Simulation summary

Compound, Space group, Functional, Volume [Å³/atom], observed
CuGa₂AsTe₂, "I-4m2, No. 119", r²SCAN+rVV10, 25.4, -
RbMgSn, C2/m, r2SCAN meta-GGA, 36.0, -
Mg₄Rh₂GeSi, "P-6m2, No. 187", r2SCAN meta-GGA, 17.0, -
PdAu₂O₄, "P4/ncc, No. 130", r2SCAN meta-GGA, 12.8, -
KAm(NH₂)₄, "C2/c, No. 15", r2SCAN meta-GGA, 11.6, -
SrIn₂Bi, "P4/mmm, No. 123", r²SCAN+rVV10, 29.4, -
RbAg₂IBr₂, "P2₁/m, No. 11", r²SCAN+rVV10, 32.0, -
Rb₄VBr₆, "R-3c, No. 167", r²SCAN+U+rVV10, 34.6, -
Ca₂Au₅Si, "I4mm, No. 107", r2SCAN meta-GGA, 23.2, -
MnRh₂, "Pnma, No. 62", r2SCAN meta-GGA, 13.7, -
Ta₃CoAl₂C, "Fd-3m, No. 227", r2SCAN meta-GGA, 13.7, -
Ca₆(Te₂O₆)(TeO₃)₂Br₄, "C2/m, No. 12", r2SCAN meta-GGA, 18.1, -
C₁₅H₂₄CrN₃, "R3, No. 146", r²SCAN+rVV10, 8.6, "volume = 9.09 Å³/atom (293 K, diffraction)"
V₅RhPd₄, "P4/mmm, No. 123", r2SCAN meta-GGA, 14.1, -
Pt₃Cu₂Ga, "Cmmm, No. 65", r2SCAN meta-GGA, 13.8, -
LaMg₂Sn₂, "P4/mmm, No. 123", r2SCAN meta-GGA, 26.8, -
Ca₈Pt₂Ge, "Cm, No. 8", r2SCAN meta-GGA, 30.1, -
CsAgMn₂Cl₆, "C2/c, No. 15", r²SCAN+U+rVV10, 27.9, -
ZrZn₅, "P6/mmm, No. 191", r2SCAN meta-GGA, 15.4, -
CuCoPdO4, Imma, r²SCAN+U, 10.2, -
Na₂Mn₂As₂O, "I4/mmm, No. 139", r2SCAN meta-GGA, 17.6, -
La4Co2Pd, I-42d, r2SCAN meta-GGA, 25.1, -
C₈H₁₀CuN₈O₆, "P-1, No. 2", r²SCAN+rVV10, 9.7, "volume = 10.11 Å³/atom (193 K, diffraction)"
Ag2Au9In, P4/mmm, r2SCAN meta-GGA, 17.8, -